Q: What does GGA-PBE give for Mo [P63/mmc]?
A: The volumetric mass density is 9.873 g/cm^3, the average nearest-neighbour interatomic distance is 2.758 Å, the unit-cell parameter a is 2.758 Å, the c is 4.899 Å and the Mo-site bond length averaged over the 12 nearest neighbours is 2.840 Å.
In the lab, Mo (cubic, Im-3m) shows a density of 10.2 g/cm³.

Task: estimate the PET-OMat-S (machine-learned potential) result for tantalum arsenide (TaAs) [I41md, No. 109] (remark: without LO-TO splitting).
Answer: highest-frequency Γ mode without LO–TO splitting 254 cm-1
Experiment gives it a highest zone-centre phonon of 261 cm⁻¹ (at room temperature, by polarised Raman scattering, on a single crystal).